Simulation summary

As measured, AlN (P63mc) has a band gap of 6.2 eV (2H, direct). Within DFT-LDA, wurtzite AlN in P63mc is found to have a calculated smallest direct gap of 4.046 eV. Experiment gives In0.5Al0.5P (zincblende random alloy, F-43m) a smallest direct gap of 2.6 eV (film, low-temperature optical absorption). Within GW (G0W0 from PBE), InAlP2 in P-4m2 ((001) biaxial strain, ε = +0.5%) is found to have a calculated band gap of 2.3 eV. Within optB88-vdW, WMoSe2Te2 in P3m1 ((0001) biaxial strain, ε = -1.5%) is found to have a volume of 23 Å³/atom. Within DFT (PBE), NbVN2 in Pmm2 ((001) biaxial strain, ε = +0.8%) is found to have a volume of 10 Å³/atom. Within DFT (PBE), BaMg4Si3 in P4/mmm is found to have an energy of formation of -0.3 eV/atom. Cd2Zn8S8TeSe in Pm (+0.75% [100] uniaxial strain) was studied in DFT (PBEsol), where its lattice constant a equals 6.826 Å, its lattice constant b equals 3.911 Å, its lattice constant c equals 16.26 Å, its density equals 4.677 g/cm³, its mean distance to the nearest neighbour equals 2.359 Å and its shortest distance from S to its first shell of neighbours equals 2.298 Å. LiZnPO4 in I-4 was studied in DFT (PBE), where its mean electron mass equals 0.53 m_e. Within DFT (PBEsol), FeB-type HfSi in Pnma ((001) biaxial strain, ε = +0.5%) is found to have a longest distance from Si to its first shell of neighbours of 2.877 Å and a strain normal to the (001) plane of -0.263 %. Within DFT-LDA, Ni4GeSi3 in P21/m (on the lattice of Pt4GeSi3) is found to have a density of states within about 0.4 eV of the Fermi level of 0.398 states/eV per atom. Within DFT (PBEsol), a 2D slab of TaIrTe4 (strained +0.5% along both in-plane axes) is found to have an energy relative to the unstrained cell of 0.545 meV/atom and a mean in-plane stress, positive in tension of 0.484 N/m. perovskite YCrO3 ((010)-layered antiferromagnetic order) was studied in AM05 (remark: doubtful: it includes the strain energy of another functional's geometry), where its energy relative to the ferromagnetic start equals -17.51 meV per Cr atom. Within r2SCAN meta-GGA, InAlSn4C2 in P-6m2 is found to have a volume of 20 Å³/atom. HfTa2Nb2N5 in I4mm ((001) biaxial strain, ε = +0.75%) was studied in DFT (PBEsol) (remark: doubtful), where its density of states within about 0.2 eV of the Fermi level equals 0.372 states/eV per atom and its energy relative to the unstrained cell equals 2.997 meV/atom. Within HSE06 hybrid DFT, Sr2RuSnO6 in P4/mcc is found to have a net moment of 0.2 μB/atom. Within DFT (PBEsol), Ca5Bi3 in P63/mcm is found to have a density of 5.452 g/cm³, a mean distance to the nearest neighbour of 3.179 Å, a lattice constant a of 9.144 Å, a lattice constant c of 6.959 Å and a mean distance from the Ca site to its first shell of neighbours of 3.490 Å. When Sr2MgMoO6 (P-1) is measured, the volume is 12.27 Å³/atom (diffraction). double perovskite Sr2MgMoO6 in I4/m was studied in PET-OMAD-S (machine-learned potential), where its volume equals 12 Å³/atom. Ge5Si7 in P3m1 (under biaxial strain of -1.5% in the (10-10) plane, other dimensions fixed) was studied in HSE06 hybrid DFT, where its calculated band gap equals 0.6 eV. As measured, LuIn3 (Pm-3m) has a volume of 23.59 Å³/atom (diffraction). Within PET-OMAD-S (machine-learned potential), LuIn3 in Pm-3m is found to have a volume of 23 Å³/atom. Experimentally, ZnO (F-43m) has a = 4.47 Å (zinc-blende). Experimentally, ZnO (phase not stated) has a density of 5.68 g/cm³ (single crystal, hexagonal, class 6mm). zinc-blende ZnO was studied in PBE+D3(BJ), where its lattice constant a equals 4.584 Å, its density equals 5.612 g/cm³, its mean distance to the nearest neighbour equals 1.985 Å and its shortest distance from Zn to another atom equals 1.985 Å. A 2D slab of SnW2S3Se3 was studied in rVV10, where its calculated band gap equals 0.0 eV. Sr2SO5 in C2/m was studied in MACE-MPA-0 (machine-learned potential), where its lowest optical phonon at the zone centre (negative if imaginary) equals -68.72 cm⁻¹. Experiment gives KMgF3 (Pm-3m) an electronic permittivity of 1.85 (single crystal, infrared reflectivity at room temperature) and a refractive index of 1.404 (at 632.8 nm). cubic perovskite KMgF3 in Pm-3m was studied in DFT-LDA, where its lowest optical phonon at the zone centre (negative if imaginary) equals 159.5 cm⁻¹, its mean electronic relative permittivity equals 2.135, its long-wavelength refractive index (mean over directions) equals 1.461 and its birefringence (extraordinary less ordinary index) equals 0.000. InGaPAs in Cm (-3% biaxial strain in the (001) plane) was studied in DFT (PBE), where its calculated smallest direct gap equals 0.258 eV. ZrTi3Si8 in Amm2 ([100] axis strained by +1.5%, remaining dimensions unchanged) was studied in DFT (PBEsol) (remark: doubtful: the average over energy may be far from the value at the Fermi level itself, and can even change the other way), where its density of states within about 0.4 eV of the Fermi level equals 0.289 states/eV per atom. Within PBE+U, CoNiSiO4 in P21/c is found to have a lattice constant a of 6.026 Å, a lattice constant b of 4.785 Å, a lattice constant c of 10.33 Å and a β of the conventional cell of 90.00 °. In the lab, unstrained NbN (Fm-3m) shows a shear modulus of 165 GPa (Voigt average of elastic constants measured by neutron scattering), a Young's modulus of 400 GPa (sound velocity), a C11 of 608 GPa (295 K, neutron scattering) and a C12 of 134 GPa (295 K, neutron scattering). cubic NbN (cell parameters taken from HfN) was studied in r2SCAN meta-GGA, where its density of states within about 0.2 eV of the Fermi level equals 0.533 states/eV per atom, its mean Fermi velocity equals 7.793 10⁵ m/s, its shear modulus (Hill average) equals 97.81 GPa, its Young's modulus (Hill average) equals 256.8 GPa, its elastic constant C11 equals 455.1 GPa and its elastic constant C12 equals 114.9 GPa. BaAlSiH in P3m1 ((0001) biaxial strain, ε = -1.6%) was studied in HSE06 hybrid DFT, where its calculated smallest direct gap equals 1.863 eV. In experiments on GaS (hexagonal layered, P63/mmc), the smallest direct gap is 3.1 eV. Within GW (G0W0 from PBEsol), GaS in R3m is found to have a calculated smallest direct gap of 2.547 eV. Within DFT (PBEsol), MoAg6 in Fm-3m (-0.5% [111] uniaxial strain) is found to have a volume of 19 Å³/atom. Within r2SCAN meta-GGA, Nb2TiWO8 in Cm (-0.75% [001] uniaxial strain) is found to have a volume of 13 Å³/atom. Within PBE+D3(BJ), MoTaS2Se2 in P-6m2 (+1.5% [11-20]/[1-100] shear strain) is found to have a calculated band gap of 0.0 eV. Within DFT (PBEsol), MoTiSe3Te in P21/m (+1% [100] uniaxial strain) is found to have a density of states within about 0.4 eV of the Fermi level of 0.356 states/eV per atom.